According to PBEsol, LiCo2H2 in No. 164 (remark: the magnetic order is undecided) has a maximum on-site magnetic moment of 0.94 μB, a saturation magnetization of 0.00 T, an absolute DOS spin polarization at E_F of 0.0 % and an energy gain of the FM state over the most stable alternative spin configuration of -2 meV per magnetic atom.

At the r2SCAN level, BaFe2As2 in No. 139 shows a maximum on-site magnetic moment of 2.91 μB, a saturation magnetization of 0.00 T, an absolute DOS spin polarization at E_F of 0.0 % and an energy gain of the FM state over the most stable alternative spin configuration of -279 meV per magnetic atom. Measurements on it find an ordered moment of 0.87 μB (for Fe).

At the r2SCAN level, Sr8Fe3N8 in No. 12 (remark: the magnetic order is undecided) shows a maximum on-site magnetic moment of 2.53 μB and an absolute DOS spin polarization at E_F of 0.0 %.

At the r2SCAN level, LaCoN in No. 63 shows a maximum on-site magnetic moment of 1.63 μB, a saturation magnetization of 0.00 T, an absolute DOS spin polarization at E_F of 0.0 % and an energy gain of the FM state over the most stable alternative spin configuration of -29 meV per magnetic atom.

At the PBE level, Cu2MnSn in No. 225 shows a maximum on-site magnetic moment of 3.69 μB, a saturation magnetization of 0.75 T, an absolute DOS spin polarization at E_F of 31 % and an energy gain of the FM state over the most stable alternative spin configuration of 100 meV per magnetic atom. Experimentally, it has an ordered moment of 4.1 μB (Heusler, for Mn) and a saturation moment per atom of 1.03 μB (Heusler, 0 K).

At the PBE level, Al3Cr2O5(OH)5 in No. 8 shows a maximum on-site magnetic moment of 2.35 μB, a saturation magnetization of 0.00 T and an energy gain of the FM state over the most stable alternative spin configuration of -19 meV per magnetic atom.

According to r²SCAN+U+rVV10, 2H-BaCoO3 (remark: the magnetic order is undecided) has a maximum on-site magnetic moment of 0.96 μB, a saturation magnetization of 0.18 T and an energy gain of the FM state over the most stable alternative spin configuration of 0.0 meV per magnetic atom. In experiments on it, the ordered moment is 0.53 μB (hexagonal, chains of face-sharing CoO6 octahedra, for Co, neutron powder diffraction).

At the r2SCAN level, Ba2Mn3ZnAs4 in C222 shows a maximum on-site magnetic moment of 4.05 μB, a saturation magnetization of 0.25 T and an energy gain of the FM state over the most stable alternative spin configuration of -342 meV per magnetic atom.